DFT results

Compound & Space group & Theory & Calculated band gap [eV] & measured \\
\hline
SrLaTl2 & #225 & GGA-PBE & 0.00 & - \\
PbBi6Te10 & R-3m & HSE06+D3 & 0.64 & - \\
Sb3AsO6 & P-1 & r2SCAN meta-GGA & 3.58 & - \\
Na3Hg2 & #136 & r2SCAN meta-GGA & 0.00 & - \\
Sr2SnSe3 & #164 & r²SCAN+rVV10 & 1.63 & - \\
zinc-blende GaP & F-43m & G0W0 with spin-orbit coupling & 2.39 & band gap 2.24 eV (p-type) \\
Cs2TiSe3 & #63 & HSE06 hybrid DFT & 1.75 & - \\
LiCu2VO4 & I-4 & HSE06 hybrid DFT & 2.24 & - \\
FePtP6 & #12 & HSE06 hybrid DFT & 0.07 & - \\
Ge2ON2 & #36 & HSE06 hybrid DFT & 4.48 & - \\
BaCu2Sb2 & I4/mmm & r²SCAN+rVV10 & 0.00 & - \\
K2Pb2Nb4O13 & #38 & HSE06 hybrid DFT & 3.22 & - \\
KAg6BiO8 & #200 & r2SCAN meta-GGA & 0.00 & - \\
sodium tetrafluoroborate (NaBF4) & #88 & DD-r²SCANH & 15.23 & - \\
GaSe & P-6m2 & DD-r²SCANH with spin-orbit coupling & 2.18 & band gap 1.95 eV (epsilon (2H) layered polytype, optical absorption) \\
lithium monophosphide (LiP) & #14 & r2SCAN meta-GGA & 1.10 & - \\